Simulation summary

monoclinic I₇PbScSn [Cm, No. 8] / PET-OMAD-S (machine-learned potential) / lowest optical phonon at the zone centre (negative if imaginary): 14.78 cm⁻¹
AuAg2Zn [I-4m2] / GGA-PBEsol / lowest optical phonon at the zone centre (negative if imaginary): 82.98 cm⁻¹ / resistivity from phonons at 300 K (in the basal plane): 5.282 μΩ cm / resistivity from phonons at 300 K (along c): 4.846 μΩ cm / electron-phonon coupling constant λ: 0.319 / electrons' mean free path at 300 K: 17.22 nm
tetragonal LiNaO₄Te [I-4, No. 82] / GGA-PBEsol / lowest optical phonon at the zone centre (negative if imaginary): 135.2 cm⁻¹
orthorhombic ordered InAs₀.₂₅Sb₀.₇₅ [Pmm2, No. 25], +1% biaxial strain in the (001) plane / PET-OMat-S (machine-learned potential) / lowest optical phonon at the zone centre (negative if imaginary): 37.54 cm⁻¹
tetragonal AlCu₂InPt₂Ti₂ [P-4m2, No. 115] / PET-OMat-S (machine-learned potential) / lowest optical phonon at the zone centre (negative if imaginary): 25.43 cm⁻¹
trigonal Bi₄GeTe₇ [P-3m1, No. 164], -3% biaxial strain in the (0001) plane, other dimensions held / r2SCAN+rVV10 / lowest optical phonon at the zone centre (negative if imaginary): 17.34 cm⁻¹
monoclinic AgCsO₂ [C2/c, No. 15], on the lattice of RbAgO2 / GGA-PBEsol / lowest optical phonon at the zone centre (negative if imaginary): 51.02 cm⁻¹ / mean electronic relative permittivity: 4.231 / long-wavelength refractive index (mean over directions): 2.057
orthorhombic CdP₂ [Pna2₁, No. 33] / r²SCAN / lowest optical phonon at the zone centre (negative if imaginary): 57.28 cm⁻¹ / mean electronic relative permittivity: 8.754 / long-wavelength refractive index (mean over directions): 2.959; vs experiment: CdP2 (P43212): refractive index 3.281 (single crystal, at 632.8 nm, along c, 293 K); CdP2 (tetragonal): electronic permittivity 8.1 (single crystal, in the basal plane, 300 K, infrared reflectivity oscillator fit)